Simulation summary

According to r2SCAN+rVV10, Ni₂ZrS₄ in P2/m, monoclinic has a magnetic moment of 0.0 μ_B/atom.

At the r2SCAN+U+rVV10 level, Fe₃Sb₂O₇Br in R3m, rhombohedral shows a V/N of 15 Å3/atom.

According to r2SCAN meta-GGA, Rh₂BeAl in P4/mmm, tetragonal has a density of 8.45 g/cm^3, a formation energy with respect to competing phases of -10 meV atom⁻¹, an E_coh per atom of 5.50 eV per atom and a density of states at the Fermi energy of 0.23 per eV per atom.

At the r2SCAN+DMFT at 600 K with a fixed double counting, paramagnetic level, Ca₃LaNi₂Co₂N₄ in P-4, tetragonal (double counting: fixed, bands: r2scan, kelvin: 600) shows a charge gap of the paramagnetic DMFT solution of 0.0 eV, a maximum single-axis long-lived local moment of the paramagnetic phase from DMFT of 1.06 μB and a largest instantaneous local magnetic moment along one axis from DMFT of 1.65 μB.

According to r2SCAN meta-GGA, ZrSi2N4 in Cc has a V/N of 12 Å3/atom.

At the r2SCAN meta-GGA level, Mo₄O₅(110) surface in I4₁/amd, tetragonal shows a surface energy of 1.6 J/m2.

At the r2SCAN meta-GGA level, Mn₃Zn₂Ge₅ in Amm2, orthorhombic shows a V/N of 17 Å3/atom.

According to HSE06 hybrid DFT, AuTiO₃ in Cmmm, orthorhombic has a magnetic moment of 0.0 μ_B/atom.

According to r2SCAN meta-GGA, MgNiAl₅ in Cmc2₁, orthorhombic has a magnetic moment of 0.0 μ_B/atom.

At the r2SCAN meta-GGA level, AuGaZrO₄ in Cm, monoclinic shows a theoretical band gap of 1.3 eV.

At the r2SCAN+rVV10 level, Rh3SbTe5 in P2/m shows a V/N of 24 Å3/atom.

At the r2SCAN+U level, Mn₂MoO₆ in Aea2, orthorhombic shows a V/N of 12 Å3/atom.

According to r2SCAN meta-GGA, ThC in C2/m (no spin) has a heat of formation of -0.4 eV per atom. Experimentally, ThC (Fm-3m) has a formation enthalpy of -123.8 kJ/mol (298 K, standard enthalpy of formation).

According to PBEsol+DMFT at 600 K with a fixed double counting, HfNbFe₄Sn₂ in P4/mmm, tetragonal (double counting: fixed, bands: pbesol, kelvin: 600) has a magnetic-ion character at the poorer band edge in DMFT, set to 0 if gapless or if a wide band determines the gap of 0.00 %.

At the r2SCAN+rVV10 level, HgPd₃Te₄(0001) surface in P-3m1, trigonal shows a surface energy of 0.3 J/m2.

According to r2SCAN meta-GGA, Na₃Os₅Pb₂ in P4/nmm, tetragonal has a V/N of 25 Å3/atom.

At the r2SCAN meta-GGA level, Co₂NiB₂ in Pnnm, orthorhombic shows a density of 7.89 g/cm^3, a formation energy with respect to competing phases of 26 meV atom⁻¹, an E_coh per atom of 5.53 eV per atom and a density of states at the Fermi energy of 0.30 per eV per atom.

At the the RPA on a reaction (on r2SCAN's orbitals) level, CrVO4-type ferric orthophosphate (reaction: cathode_Li) shows a RPA average voltage vs. Li down to 1.5 V of 2.80 V.

At the r2SCAN+U level, MgNi₄O₈ in R-3m, rhombohedral shows a bulk modulus of 118 GPa.

According to r2SCAN+rVV10, CaAuSb in P6₃mc, hexagonal has a heat of formation of -0.9 eV per atom.

At the r2SCAN meta-GGA level, LiTiV₂S₄ in P-3m1, trigonal shows a heat of formation of -1.4 eV per atom.

According to r2SCAN meta-GGA, the (-112) surface of Y2Zr2O7 in P-1 has a VBM depth below vacuum of 6.5 eV.

At the r2SCAN meta-GGA level, Ni4Si3 in Pmc21 shows a density of 6.63 g/cm^3, a formation energy with respect to competing phases of 20 meV atom⁻¹, an E_coh per atom of 5.14 eV per atom and a density of states at the Fermi energy of 0.34 per eV per atom.

According to r2SCAN+U, vanadyl molybdate in P4/n, tetragonal has a V/N of 13 Å3/atom. Measurements on it find a volume of 13.30 Å³/atom (diffraction).